DFT results

With HSEsol, we obtain for PbHfO3 [Pbam] (remark: of the electrons alone, at long wavelengths) a RI of 2.29 and a birefringence Δn of 0.0365.
Calculations on anglesite (PbSO₄) with HSEsol (remark: of the electrons alone, at long wavelengths) yield a RI of 1.85 and a birefringence Δn of 0.0205. Measurements on PbSO4 (Pnma) find a refractive index of 1.88 (anglesite, at 589 nm, birefringent) and a size of the birefringence of 0.017 (anglesite, single crystal, at 589 nm).
With GGA-PBE, we obtain for CdGeP₂ chalcopyrite (remark: of the electrons alone, at long wavelengths) a RI of 3.60 and a birefringence Δn of 0.0718. In the lab, it shows a refractive index of 3.15 (chalcopyrite, at 10600 nm) and a size of the birefringence of 0.0135 (at 2100 nm, optically positive, prism).
Calculations on langasite-type Ca₃Ga₃TaSi₂O₁₄ with HSE06+D3 (remark: of the electrons alone, at long wavelengths) yield a RI of 1.77 and a birefringence Δn of 0.0613.
With revPBE, we obtain for wolframite-type ZnWO₄ (remark: of the electrons alone, at long wavelengths) a RI of 2.25 and a birefringence Δn of 0.209. In experiments on it, the refractive index is 2.19 (single crystal, at 633 nm).
With RPBE, we obtain for orthorhombic CuGeO₃ [Pmma] (remark: it relaxed far from the starting structure; of the electrons alone, at long wavelengths) a RI of 2.06 and a birefringence Δn of 0.968.
Calculations on K2Mo2O7 [P-1] with GGA-PBE (remark: of the electrons alone, at long wavelengths) yield a RI of 1.77 and a birefringence Δn of 0.232.
Calculations on stibnite Sb₂S₃ [Pnma] with PBE+D3 (remark: of the electrons alone, at long wavelengths) yield a RI of 3.85 and a birefringence Δn of 0.855. Experimentally, it has a refractive index of 3.308 (at 1550 nm, crystalline state, ellipsometry) and a size of the birefringence of 0.61 (stibnite, single crystal, at 610 nm, difference of two measured principal indices).
With r2SCAN+rVV10 with independent particles and r2SCAN+rVV10's gap, we obtain for In1 P1 (geometry from r2SCAN plus rVV10 nonlocal correlation) (remark: at long wavelengths) a RI of 3.14 and a birefringence Δn of 0.000. As measured, it has a refractive index of 3.4 (zincblende, 300 K).
Calculations on orthorhombic YFeO3 [Pnma] with B3LYP (remark: of the electrons alone, at long wavelengths) yield a RI of 2.30 and a birefringence Δn of 0.0591. When it is measured, the size of the birefringence is 0.034 (single crystal, n_a - n_b, light along c, wavelengths 1100-1800 nm; later compensator data somewhat smaller, polarization rotation spectrum).
With revPBE, we obtain for scheelite-type BaWO₄ [I4₁/a] (remark: of the electrons alone, at long wavelengths) a RI of 1.80 and a birefringence Δn of 0.00525. Measurements on it find a refractive index of 1.84.
Calculations on perovskite KMgF3 [Pm-3m] with revPBE (remark: of the electrons alone, at long wavelengths) yield a RI of 1.42 and a birefringence Δn of 0.000. Experimentally, it has a refractive index of 1.404 (powder, at 589 nm, grain immersion).
With r2SCAN0, we obtain for ZnAl2O4 spinel [Fd-3m] (remark: of the electrons alone, at long wavelengths) a RI of 1.74 and a birefringence Δn of 0.000. When ZnAl2O4 (Fd-3m) is measured, the refractive index is 1.805 (spinel, at 589 nm).
With r2SCAN+D3, we obtain for rock-salt NaBr (remark: of the electrons alone, at long wavelengths) a RI of 1.66 and a birefringence Δn of 0.000. When NaBr (Fm-3m) is measured, the refractive index is 1.641 (NaCl type, at 589 nm, 291 K).
With r2SCAN+D3, we obtain for stibiocolumbite (NbSbO₄) (remark: of the electrons alone, at long wavelengths) a RI of 2.39 and a birefringence Δn of 0.0521. In the lab, it shows a refractive index of 2.42 (stibiocolumbite, at 589 nm, least principal value).
Calculations on tetragonal SrWO₄ with GGA-PBE (remark: of the electrons alone, at long wavelengths) yield a RI of 1.86 and a birefringence Δn of 0.00961. In the lab, it shows a refractive index of 1.9267 (scheelite, single crystal, at 435.8 nm, in the basal plane, minimum deviation prism).
With r2SCAN with spin-orbit coupling, by independent particles and with the shift to HSE06's gap, at long wavelengths, we obtain for orthorhombic CaTa₂O₆ (geometry optimized with r2SCAN) a RI of 2.07 and a birefringence Δn of 0.0796.
With GGA-PBE, we obtain for Al2Mo3O12 [P21/c] (remark: of the electrons alone, at long wavelengths) a RI of 1.77 and a birefringence Δn of 0.0235.
Calculations on spinel CdCr₂Se₄ (geometry optimized with r2SCAN) with r2SCAN with independent particles and HSE06's gap (remark: at long wavelengths) yield a RI of 2.97 and a birefringence Δn of 0.000. Experimentally, it has a refractive index of 3.02 (spinel, 298 K).
With PBE+D3, we obtain for CaGa2O4 [Pna21] (remark: of the electrons alone, at long wavelengths) a RI of 1.89 and a birefringence Δn of 0.0488. In experiments on CaGa2O4 (phase not stated), the refractive index is 1.778 (at 589 nm, greatest principal value).
With PBE0, we obtain for rhombohedral KIO₃ [R3m] (remark: of the electrons alone, at long wavelengths) a RI of 1.74 and a birefringence Δn of 0.122. When KIO3 (monoclinic) is measured, the refractive index is 1.832 (single crystal, at 589 nm, greatest principal value).
With HSEsol, we obtain for α-Li₃BO₃ (remark: of the electrons alone, at long wavelengths) a RI of 1.58 and a birefringence Δn of 0.0670.
Calculations on Ba1 Er2 O5 Zn1 [Pnma] with BLYP (remark: of the electrons alone, at long wavelengths) yield a RI of 2.09 and a birefringence Δn of 0.0206.
With HSE, we obtain for trirutile CoTa₂O₆ (r2SCAN+D3 geometry) (remark: on the structure from r²SCAN+D3, of the electrons alone, at long wavelengths) a RI of 2.19 and a birefringence Δn of 0.0743.
With PBE0, we obtain for sellaite (MgF₂) (remark: of the electrons alone, at long wavelengths) a RI of 1.38 and a birefringence Δn of 0.0122. As measured, it has a refractive index of 1.378 (293 K) and a size of the birefringence of 0.012 (single crystal, green light, optically positive).
With r²SCAN, we obtain for O8 Te3 Zr1 [Ia3̄] (geometry from r2SCAN plus rVV10 nonlocal correlation) (remark: of the electrons alone, at long wavelengths) a RI of 2.12 and a birefringence Δn of 0.000.
Calculations on Ca1 O6 V2 [C2/m] with r2SCAN0 (remark: of the electrons alone, at long wavelengths) yield a RI of 1.82 and a birefringence Δn of 0.147.
Calculations on MgFe2O4 [Imma] with PBE0 (remark: of the electrons alone, at long wavelengths) yield a RI of 2.15 and a birefringence Δn of 0.0637. In the lab, MgFe2O4 (magnesioferrite, Fd-3m) shows a refractive index of 2.38 (approximate, artificial).
Calculations on brucite (Mg(OH)₂) with revPBE+D3 (remark: of the electrons alone, at long wavelengths) yield a RI of 1.63 and a birefringence Δn of 0.0113. Measurements on it find a refractive index of 1.56 (brucite, at 589.3 nm) and a size of the birefringence of 0.021 (brucite, optically positive).
Calculations on Na3AlF6 [P21/c] with r2SCANh (remark: of the electrons alone, at long wavelengths) yield a RI of 1.35 and a birefringence Δn of 0.00159. In the lab, it shows a refractive index of 1.35 (at 5000 nm) and a size of the birefringence of 0.001 (cryolite, monoclinic, at 589 nm, maximum birefringence).
With HSEsol, we obtain for scheelite-type NaIO₄ (remark: of the electrons alone, at long wavelengths) a RI of 1.69 and a birefringence Δn of 0.0427. In the lab, NaIO4 (I41/a) shows a refractive index of 1.743 (H0_4, tetragonal, at 589 nm, along c).
With HSEsol, we obtain for rock-salt CaO [Fm-3m] (remark: of the electrons alone, at long wavelengths) a RI of 1.84 and a birefringence Δn of 0.000. In experiments on CaO (Fm-3m), the refractive index is 1.838 (lime, at 589 nm).